Computed values

Within r2SCAN, the (10-2) surface of Sc5O7 (space group C2/m) is found to have a work function of 2.7 eV.

The (31-1) surface of Ca3MnO4 (space group C2/m) was studied in r2SCAN+U, where its ionization energy equals 3.5 eV.

Zn2GeSe4 (space group I-42m) was studied in an independent-particle absorption spectrum (r2SCAN, shifted to HSE06's gap), where its theoretical height of the onset of absorption above the band gap equals 0.07 eV.

MgGaAl (space group I41/amd) was studied in r2SCAN, with independent particles, where its film's extinction coefficient k at 193 nm equals 2.07 and its film's refractive index n at 193 nm equals 0.19.

In experiments on TiBaSi3O9 (P-6c2), the density is 3.65 g/cm³ (benitoite, 298 K). benitoite-type TiBaSi3O9 was studied in r2SCAN+rVV10, where its density equals 3.69 g/cm³, its energy above competing phases equals -19 meV/atom and its cohesive energy equals 6.62 eV/atom.

Within r2SCAN, MgLu2Te4 (space group Fd-3m) is found to have a density of 6.20 g/cm³, an energy above competing phases of 0 meV/atom and a cohesive energy of 4.20 eV/atom.

In the lab, ScTe (P63/mmc) shows a density of 5.65 g/cm³ (hexagonal, 298 K). NiAs-type ScTe (space group P63/mmc) was studied in r2SCAN+rVV10, where its density equals 5.64 g/cm³, its energy above competing phases equals -15 meV/atom, its cohesive energy equals 4.70 eV/atom and its states at Fermi level equals 0.68 per eV per atom.

AlYN2 (space group Pmc2_1) was studied in HSE06, where its theoretical least direct gap equals 3.31 eV and its theoretical band gap with spin-orbit coupling equals 2.66 eV.

spinel MgY2Te4(311) was studied in r2SCAN, where its surface energy equals 0.5 J/m2.

Within phonons alone in r2SCAN, at 300 K, MoAlSi (space group P3212) is found to have a mean free path of electrons at 300 K in r2SCAN, with any correction for spin-orbit coupling of 4.4 nm and a phonon-limited resistivity at 300 K of 47.00 μΩ cm.

Within phonons alone in r2SCAN, at 300 K, Zr4SiC2 (space group Cmcm) is found to have a mean free path of electrons at 300 K in r2SCAN, with any correction for spin-orbit coupling of 4.3 nm and a phonon-limited resistivity at 300 K in r2SCAN, with any correction for spin-orbit coupling of 47.42 μΩ cm.

Within r2SCAN, HfCa6S8 (space group Fm-3m) is found to have a bulk modulus of 55 GPa.

Experimentally, MoTl2NaF6 (Fm-3m) has a volume of 16.17 Å³/atom (diffraction). Within r2SCAN+U, MoTl2NaF6 (space group Fm-3m) is found to have a volume of 16 Å³/atom.

Within r2SCAN+U, CrNa2RbO4 (space group I-42m) is found to have a lowest optical vibration at Γ of 108 cm⁻¹.

Within r2SCAN, wolframite-type scandium tantalate (space group P2/c) (temperature: 300) is found to have a lattice thermal conductivity along c at 300 K by the Boltzmann equation in r2SCAN of 11.85 W/(m K) and a rise in the lattice thermal conductivity in r2SCAN at 300 K with one isotope of each element of 0.05 %.

Within TASK, Ba3HfTa4O15 (space group Pc) is found to have a theoretical band gap of 3.5 eV.

Within r2SCAN+rVV10, CuAu-I Ga0.5Al0.5As(100) is found to have a surface energy of 0.9 J/m2.

Within r2SCAN, MgGa2SnN4 (space group I-42m) is found to have a lattice thermal conductivity in its best direction at 300 K by the Boltzmann equation in r2SCAN of 67.98 W/(m K) and a rise in the lattice thermal conductivity in r2SCAN at 300 K with one isotope of each element of 10.8 %.

stannite-type ZnCu2SiTe4(102) was studied in r2SCAN+rVV10, where its surface energy equals 0.5 J/m2.

When MnFe2O4 (Fd-3m) is measured, the highest zone-centre phonon is 609 cm⁻¹ (nanostructure, 6 nm, Raman). Within HSE06, jacobsite (Mn ferrite) is found to have a highest vibration at Γ, without the longitudinal shift, in HSE06 of 649 cm⁻¹, a strength of the strongest infrared line in HSE06 of 4105 km/mol per formula unit, a strength per volume of all the infrared lines in HSE06 of 73.07 km/mol per Å³, a share of the strongest infrared line in the strength of all, in HSE06 of 73 % and a frequency of the strongest infrared line in HSE06 of 289 cm⁻¹.

Within r2SCAN, ZnAl2 (space group P-3m1) is found to have a density of 4.26 g/cm³, an energy above competing phases of 26 meV/atom, a cohesive energy of 2.86 eV/atom and a states at Fermi level of 0.33 per eV per atom.

Within r2SCAN, holmium(III) telluride (Ho2Te3) (space group Fddd) (remark: 4f moments left out) is found to have a net magnetic moment of 0.0 μB/atom.

YRb3F6 (space group P2_1/c) was studied in r2SCAN0, where its theoretical band gap equals 9.7 eV.

Al2ScGe (space group I4/mmm) was studied in r2SCAN, where its net magnetic moment equals 0.0 μB/atom.

Within HSE06, La3WO6(BO3) (space group P63) is found to have a theoretical least direct gap of 4.98 eV, a theoretical band gap with spin-orbit coupling of 4.92 eV, a density of 6.61 g/cm³ and an energy above competing phases of -13 meV/atom.

Within Boltzmann equation in r2SCAN+U, Cu2Sr4O7 (space group P2_1/c) is found to have a ratio of the best direction's lattice thermal conductivity to the worst's at 300 K by the Boltzmann equation in r2SCAN+U of 1.34, a lattice thermal conductivity in its worst direction at 300 K by the Boltzmann equation in r2SCAN+U of 3.31 W/(m K), a mean width of the phonons, as a share of their frequency, in r2SCAN+U at 300 K of 2.9 % and a mean lattice thermal conductivity at 300 K by the Boltzmann equation in r2SCAN+U of 3.77 W/(m K).

Within r2SCAN, potassium ozonide (KO3) (space group I4/mcm) is found to have a lowest optical vibration at Γ of 68 cm⁻¹.

Within G0W0 from r2SCAN, hexagonal yttrium disilicide is found to have a lifetime of electrons at 2 eV by G0W0 of 11.3 fs, an inelastic mean free path of electrons at 2 eV by G0W0 of 9.3 nm, an inelastic mean free path of electrons at 5 eV by G0W0 of 1.5 nm, a lifetime of holes at 2 eV by G0W0 of 9.3 fs and an inelastic mean free path of holes at 2 eV by G0W0 of 5.7 nm.

Th2N2S (space group P-3m1) was studied in AMSET without the carriers' screening of phonons (r2SCAN's bands fitted to HSE06's, with spin-orbit coupling), where its mobility of electrons at 600 K by AMSET equals 14 cm²/(V s), its peak power factor with electrons at 600 K by AMSET equals 6.2 μW/(cm K²), its Seebeck coefficient with 10¹⁹ electrons per cm³ at 600 K by AMSET equals -312 μV/K, its peak figure of merit with electrons at 600 K for an assumed lattice equals 0.23, its mobility of electrons at 600 K by AMSET along the second-best axis equals 17 cm²/(V s) and its rate at which polar phonons scatter electrons in the pure crystal at 600 K equals 171.6 per ps.

Within r2SCAN, potassium triniobate (KNb3O8) (space group Cmcm) is found to have a density of 4.08 g/cm³, an energy above competing phases of 4 meV/atom and a cohesive energy of 6.42 eV/atom.

nickel(II) sulfate (NiSO4) (space group Cmcm) (temperature: 300) was studied in HSE06 (remark: without scattering by spins), where its lattice thermal conductivity in its best direction at 300 K by the Boltzmann equation in HSE06 equals 9.36 W/(m K), its mean lattice thermal conductivity with one isotope of each element at 300 K by the Boltzmann equation in HSE06 equals 7.99 W/(m K), its lattice thermal conductivity along a at 300 K by the Boltzmann equation in HSE06 equals 9.36 W/(m K), its lattice thermal conductivity along b at 300 K by the Boltzmann equation in HSE06 equals 7.62 W/(m K) and its lattice thermal conductivity along c at 300 K by the Boltzmann equation in HSE06 equals 6.56 W/(m K).

The (100) surface of SrCaLaBiO6 (space group P21) was studied in r2SCAN, where its surface energy equals 1.1 J/m2.